Simulation summary

[GGA-PBE] Sc5InN6 (C2/m), -0.8% biaxial strain in the (001) plane: energy difference ΔE with respect to the unstrained lattice = 2.002 meV per atom, mean in-plane normal stress in the tension-positive convention = -3.270 GPa
[GGA-PBE] ordered NbAs0.25P0.75 (C2, monoclinic), [010] axis strained uniaxially by -1.2%: cell length a = 4.794 angstrom, cell length b = 11.37 angstrom, c-axis lattice parameter = 4.794 angstrom, theoretical density = 6.859 g/cm^3, mean nearest-neighbor separation = 2.544 angstrom, shortest P nearest-neighbour distance = 2.524 angstrom
[GGA-PBEsol] Co2HfSi2 (I4/mmm, tetragonal), -1.2% (001) biaxial strain: cell length a = 3.645 angstrom, c-axis lattice parameter = 9.609 angstrom, theoretical density = 9.172 g/cm^3, mean nearest-neighbor separation = 2.330 angstrom, shortest Hf nearest-neighbour distance = 2.826 angstrom, longest Hf bond length in the first coordination shell = 3.015 angstrom
[optB88-vdW] KLaO6Ru2 (Imm2, orthorhombic): net magnetic moment μ = 0.4 μB/atom
[PBE+D3(BJ)] Pt2Se6V (C2/m, monoclinic): cell volume per atom = 20 A^3/atom
[LAK] Cs2Pb2Cl3Br3 (P-4m2): theoretical smallest direct gap = 2.621 eV; vs lab value: CsPbBr1.5Cl1.5 (alloy, Pnma): band gap 2.72 eV
[DFT-LDA] ordered Mg0.5Zn0.5 (Pm-3m, cubic), P = 7.5 GPa (remark: without LO-TO splitting): highest-frequency Γ mode without LO–TO splitting = 274 cm⁻¹
[PBE+D3(BJ)] ordered TaS0.75Se1.25 (Pm, monoclinic), +1% biaxial strain parallel to (001), zero out-of-plane strain (remark: doubtful): mean density of states in a window of roughly ±0.4 eV centred on EF = 0.621 states/eV per atom
[r2SCAN meta-GGA] ordered SnSe0.4Te0.6 (R-3m, rhombohedral), [0001] axis strained uniaxially by -2.4%: energy difference ΔE with respect to the unstrained lattice = 2.358 meV per atom, axial stress under uniaxial loading (tensile positive) = -1.048 GPa
[PBE+D3(BJ)] fluorite-type strontium chloride (Fm-3m, cubic), starting from the CaF2 prototype: cell volume per atom = 28 A^3/atom; vs lab value: volume 28.23 Å³/atom (diffraction)
[GLLB-SC] ordered Hf0.5Zr0.5Se2 (P21/m, monoclinic): average electron effective mass = 0.39 m_e
[GGA-PBEsol] INaO3 (P213, cubic): min. optical phonon freq. at Γ (imag. as negative) = 68.61 cm⁻¹, orientationally averaged electronic relative permittivity εr,∞ = 3.565, mean long-wavelength refractive index = 1.888, optical birefringence (extraordinary minus ordinary) = 0.000; vs lab value: INaO3 (orthorhombic, Pnma): refractive index 1.74 (at 589 nm, greatest principal value)
[GGA-PBE] Heusler Co2MnSb (Fm-3m) (remark: doubtful): mean density of states in a window of roughly ±0.2 eV centred on EF = 0.408 states/eV per atom, spin polarisation in the vicinity of the Fermi level = 7.01 %
[GGA-PBEsol] GaN3ScY (P3m1, trigonal), [11-20] axis strained uniaxially by +1%: average strain perpendicular to the loading direction = -0.321 %
[DFT-LDA] wurtzite gallium phosphide (P63mc, hexagonal): bulk modulus B = 90 GPa; vs lab value: GaP (F-43m): bulk modulus 88.7 GPa
[PET-OMAD-S (machine-learned potential)] carbon (C), two-dimensional (2D) nanosheet (remark: without LO-TO splitting): highest-frequency Γ mode without LO–TO splitting = 1574 cm⁻¹
[GGA-PBE] ordered VSe1.5Te0.5 (P3m1, trigonal): theoretical energy band gap = 0.0 eV
[r2SCAN meta-GGA] Cl6Rb2W (Fm-3m, cubic): cell volume per atom = 28 A^3/atom; vs lab value: volume 27.42 Å³/atom (293 K, diffraction)
[GGA-PBE] Al3Ga2InP6 (Pm, monoclinic), +0.5% (010) biaxial strain: theoretical energy band gap = 1.5 eV
[GGA-PBEsol] TiMo3 (R-3m): cell volume per atom = 15 A^3/atom
[GFN1-xTB (tight binding)] Mo2ReS8W (Pmm2, orthorhombic), [010] axis strained uniaxially by -2.4% (remark: doubtful: it relaxed to a cell whose proportions differ from the given one's by over 8%): mean density of states in a window of roughly ±0.4 eV centred on EF = 0.212 states/eV per atom, energy difference ΔE with respect to the unstrained lattice = 2.827 meV per atom, axial stress under uniaxial loading (tensile positive) = -2.312 GPa
[MACE-MPA-0 (machine-learned potential)] Co2NiSi6 (C2/c, monoclinic): enthalpy of formation = -0.5 eV per atom
[PET-OMat-S (machine-learned potential)] Cd3Hg3SeTe5 (Cm): cell volume per atom = 36 A^3/atom
[GGA-PBEsol] rock-salt LaTe (Fm-3m): mean density of states in a window of roughly ±0.2 eV centred on EF = 0.679 states/eV per atom, average band velocity magnitude at EF = 6.550 10⁵ m/s, GH = 23.19 GPa, polycrystalline Young's modulus (Hill) = 61.90 GPa, single-crystal elastic constant C11 = 161.3 GPa, single-crystal elastic constant C12 = 12.96 GPa
[GGA-PBEsol] YTe (P63/mmc) (remark: doubtful: it includes the strain energy of another functional's geometry): ΔE relative to P-6m2 = -29.27 meV per atom
[GGA-PBEsol] ordered Sc0.5In0.5N (P3m1, trigonal), +0.75% (0001) biaxial strain: cell volume per atom = 15 A^3/atom
[DFT-LDA] ordered In0.5Ga0.5P0.5As0.5 (P-4m2, tetragonal), -0.75% (001) biaxial strain: min. optical phonon freq. at Γ (imag. as negative) = 47.57 cm⁻¹
[GFN1-xTB (tight binding)] 2H-tungsten diselenide, -1% (0001) biaxial strain: energy difference ΔE with respect to the unstrained lattice = 2.440 meV per atom, mean in-plane normal stress in the tension-positive convention = -2.118 GPa
[PET-OMat-S (machine-learned potential)] GaLi2Ni3 (R-3m, rhombohedral): GH = 48.12 GPa, polycrystalline Young's modulus (Hill) = 123.6 GPa, single-crystal elastic constant C11 = 162.0 GPa, single-crystal elastic constant C12 = 62.47 GPa, single-crystal elastic constant C13 = 56.91 GPa, single-crystal elastic constant C33 = 184.2 GPa
[GGA-PBEsol] PtCoAl2 (Fm-3m): theoretical density = 9.846 g/cm^3, mean nearest-neighbor separation = 2.565 angstrom, cell length a = 5.923 angstrom, mean distance d_avg of the 8 nearest atoms from the Pt site = 2.565 angstrom
[PBE+D3(BJ)] W2Mo2SeTe7 (Pm), +2% biaxial strain in the (001) plane: longest Mo bond length in the first coordination shell = 2.903 angstrom, lattice strain perpendicular to the (001) planes = -2.349 %
[GGA-PBEsol] lithium aluminum disulfide (LiAlS2) (Pmmm, orthorhombic): enthalpy of formation = -0.9 eV per atom